DFT results

Bi4PdTe3 (R3m) | r2SCAN+rVV10 | net moment 0.00 μB per atom
Ag3Cd2In (P-3m1) | r2SCAN | volume 19.1 Å³ per atom
ScNiAs (F-43m), temperature: 300 | HSE06 | lattice thermal conductivity in its best direction at 300 K by the Boltzmann equation in HSE06 17.21 W/(m K) | mean lattice thermal conductivity with one isotope of each element at 300 K by the Boltzmann equation in HSE06 17.86 W/(m K) | share of the heat-carrying phonons' scattering that is by four-phonon collisions at 300 K by the Boltzmann equation in HSE06 7.5 % | free path beyond which half of the heat is carried at 300 K by the Boltzmann equation in HSE06 31.7 nm | lattice thermal conductivity along a at 300 K by the Boltzmann equation in HSE06 17.21 W/(m K) | lattice thermal conductivity along b at 300 K by the Boltzmann equation in HSE06 17.21 W/(m K)
MgInAsSe (R3m) | HSE06 | volume 27.7 Å³ per atom
TiTaC2 (P4/mmm) | r2SCAN | density 9.85 g/cm³ | energy above competing phases -1 meV/atom | cohesive energy 7.87 eV/atom | states at Fermi level 0.29 per eV per atom
Bi2O2Te (I4/mmm) | r2SCAN+rVV10 | density 9.58 g/cm³ | energy above competing phases -32 meV/atom | cohesive energy 3.68 eV/atom
CaPtGe (P2_13) | r2SCAN | bulk modulus 82 GPa
YAgS2 (P3m1) | r2SCAN | energy of formation -1.56 eV per atom
Zn3FeTi4O12 (R3) | r2SCAN | energy of formation -2.60 eV per atom
rhombohedral Al4C3 | r2SCAN | electronic permittivity by r2SCAN 7.23
PdCu2Te (I4/mmm) | r2SCAN | bulk modulus 30 GPa
RbAgCdTe2 (Pnma), (113) surface | r2SCAN+rVV10 | surface energy 0.41 J/m²
SiO2 (Ama2) | r2SCAN | electronic permittivity 2.11 | lowest optical vibration at Γ -25 cm⁻¹ | highest vibration at Γ, with the longitudinal shift 1269 cm⁻¹ [experiment: SiO2 (amorphous): electronic permittivity = 2.15 (high-frequency dielectric constant)]
Fe3Te (P4/nmm) | r2SCAN | net moment 1.64 μB per atom
HfGe4S6 (R3c) | r2SCAN | electronic permittivity by r2SCAN 10.76
HfZrAl6 (P4/mmm), spin-orbit: if heavy | the bands' velocities (r2SCAN, with PBEsol's spin-orbit correction) | plasma energy in r2SCAN, with any correction for spin-orbit coupling 4.74 eV
Mn2Al9C5N (P3m1), (0001) surface plane | r2SCAN | surface energy 0.95 J/m²
HfWTe (P4/nmm) | r2SCAN+rVV10 | volume 21.6 Å³ per atom
Sb2OSeS (P2_1/m) | HSE06+D3 | energy of formation -0.58 eV per atom
Ba8AgP5 (I-4) | r2SCAN+rVV10 | bulk modulus 33 GPa
Sc2Sn3TeO12 (Cmm2) | r2SCAN | density 5.89 g/cm³ | energy above competing phases 42 meV/atom | cohesive energy 5.25 eV/atom
Hg2CdZnS4 (I-42m) | r2SCAN+rVV10 | bulk modulus 67 GPa
BiScSe3 (P21/m) | r2SCAN+rVV10 | bulk modulus 38 GPa
SnWO4 (P213) | r2SCANh | volume 16.6 Å³ per atom [experiment: SnWO4 (Pnna): volume = 13.65 Å³/atom (diffraction)]